Computed values

Compound & Symmetry & System & measured & Functional & Remark & Result \\
\hline
rhenium vanadium sulfide (ReVS4) & R3m, rhombohedral & - & - & rev-vdW-DF2 & - & crystal density 6.076 g/cc; average distance from each atom to its closest neighbor 2.373 Å; lattice constant a 3.187 Å; cell parameter along the c axis 34.06 Å; avg. NN distance at the Re site (6 neighbors) 2.398 Å \\
Rb$_2$CaMgSb$_2$ & P-4m2, #115 & [001] axis strained by +1%, remaining dimensions unchanged & - & r²SCAN & doubtful & hole eff. mass (directional harmonic avg.) 0.884 mₑ \\
Na$_2$SrSe$_2$ & P-3m1, #164 & (11-20) in-plane biaxial strain of -1% & - & PBEsol+D3(BJ) & - & CBM effective mass 0.22 mₑ \\
RuWO$_5$ & Amm2, #38 & (100) in-plane biaxial strain of +0.75% & - & r²SCAN & - & lattice constant a 3.733 Å; cell parameter along the b axis 3.949 Å; cell parameter along the c axis 12.45 Å; crystal density 6.604 g/cc; average distance from each atom to its closest neighbor 1.888 Å; shortest Ru–neighbor distance in the first coordination shell 1.867 Å \\
Sc$_6$Bi$_2$SbS$_3$ & C2/m, #12 & using the Sc$_6$Bi$_2$SbSe$_3$ cell parameters & - & HSE & - & N(E) within ~0.4 eV of E$_F$ 0.408 states/eV per atom \\
Ru2Co2Ni & I4mm & - & - & r²SCAN & doubtful & Hill shear modulus 112.1 GPa; VRH Young's modulus 287.1 GPa; C$_{11}$ 380.1 GPa; C$_{12}$ 124.5 GPa; C$_{13}$ 176.3 GPa; C$_{33}$ 258.0 GPa \\
ferroelectric LiTaO3 & R3c & +2% uniaxial strain along [1-100], other dimensions held & - & GGA-PBEsol & doubtful & hole eff. mass (directional harmonic avg.) 2.119 mₑ \\
C$_5$FeO$_5$ & C2/c, #15 & - & - & optB86b-vdW & - & CBM effective mass 4.58 mₑ \\
Cu6PNbS8 & P-4m2 & - & - & GGA-PBEsol & - & mean atomic volume 20.9 Å³ per atom \\
Cr4Al & I4/m & - & - & OFR2 & - & mean atomic volume 11.6 Å³ per atom \\
FePdNi & Amm2, #38 & - & - & GGA-PBEsol & - & mean atomic volume 12.3 Å³ per atom \\
Fe$_2$Au$_6$Ag & C2/m, #12 & - & - & MACE-MPA-0 (machine-learned potential) & - & formation energy from the elements 0.13 eV per atom \\
VRh & P4/mmm, #123 & shear strain of +2.25% between the [110] and [001] directions & - & HISS & - & N(E) within ~0.2 eV of E$_F$ 0.726 states/eV per atom; mean Fermi velocity ⟨v$_F$⟩ 6.380 10⁵ m/s; strain energy 1.677 meV per atom; shear stress 2.027 GPa \\
LiZrPdTl & P-43m, #215 & - & - & MACE-MPA-0 (machine-learned potential) & without LO-TO splitting & top zone-centre optical mode 411 1/cm \\
SnPtSe$_4$ & Imma, #74 & - & - & SG4 & - & formation energy from the elements -0.39 eV per atom \\
FeGaO$_4$ & I4$_1$md, #109 & (001) in-plane biaxial strain of -0.8% & - & CHGNet 0.3.0 (machine-learned potential) & - & strain energy 0.684 meV per atom; average in-plane stress (tensile positive) -1.302 GPa \\
Cu$_3$AgGa$_2$Al$_2$Te$_8$ & C2, #5 & (001) in-plane biaxial strain of -0.8% & - & GGA-PBEsol & - & calculated energy band gap 0.15 eV \\
Ca$_3$LaSe$_4$ & Cmmm, #65 & [010] axis strained uniaxially by -0.75% & - & r²SCAN & - & mean atomic volume 26.6 Å³ per atom \\
Co2Ge & Pnma & - & - & r²SCAN & - & magnetic moment per atom 0.54 μB/atom \\
BeCd5S2Te4 & P3m1 & - & - & HSE & - & formation energy from the elements -0.58 eV per atom \\
C$_{18}$H$_{10}$Te$_4$ & P-1, #2 & - & - & rVV10 & - & mean atomic volume 12.9 Å³ per atom \\
SnPt$_2$S$_4$Se$_2$ & P3m1, #156 & - & - & HSE & - & E$_{onset}$ (α = 10 μm⁻¹) 1.870 eV; reflectivity R(λ = 589 nm) 42.30 %; real part of the complex refractive index at 589 nm 4.573; imaginary part of the refractive index at 589 nm 0.800; real part of the complex refractive index at 193 nm 2.340; imaginary part of the refractive index at 193 nm 1.590 \\
C24H16S2 & P21/c & at 1 GPa & - & SCC-DFTB+LJ (tight binding) & - & calculated energy band gap 2.03 eV \\
nickel(III) phosphate (NiPO4) & I41md & - & - & r²SCAN & - & formation energy from the elements -1.58 eV per atom \\
Ni6AlTe2 & I4mm & - & - & revTPSS & doubtful: the average over energy may be far from the value at the Fermi level itself, and can even change the other way & N(E) within ~0.2 eV of E$_F$ 0.618 states/eV per atom \\
ordered Ge$_{0.25}$Si$_{0.75}$ & P-4m2, #115 & - & - & LDA & doubtful: it includes the strain energy of another functional's geometry & formation energy from the elements 0.01 eV per atom \\
Sc$_5$PSe$_4$ & I4/m, #87 & [100] axis strained by +1.6%, remaining dimensions unchanged & - & r²SCAN-L & - & calculated energy band gap 0.00 eV \\
Ni$_4$IrCu$_2$ & C2/m, #12 & - & - & r²SCAN & - & N(E) within ~0.2 eV of E$_F$ 1.282 states/eV per atom; Hill shear modulus 92.15 GPa; VRH Young's modulus 243.2 GPa; Voigt-Reuss-Hill Poisson ratio ν$_{VRH}$ 0.320; polycrystalline P-wave velocity 5.470 km/s; transverse wave speed c$_T$ in a polycrystalline solid 2.817 km/s \\
Pd$_{10}$InHgSe$_2$ & I4/mmm, #139 & (001) in-plane biaxial strain of -1% & - & PET-MAD-S 1.6 (machine-learned potential) & - & strain energy 1.527 meV per atom; average in-plane stress (tensile positive) -1.483 GPa \\
Mg$_3$Y$_4$Ag & P4/mmm, #123 & (110) in-plane biaxial strain of -1.5% & - & rSCAN & - & N(E) within ~0.2 eV of E$_F$ 0.969 states/eV per atom \\
rock salt cadmium monosulfide & - & (111) in-plane biaxial strain of +2.4% & unstrained CdS (F-43m): volume = 24.81 Å³/atom (diffraction) & SCAN+rVV10 & - & mean atomic volume 20.6 Å³ per atom \\
Zr$_6$PdGa & Pm-3, #200 & - & - & GGA-PBEsol & - & calculated energy band gap 0.00 eV \\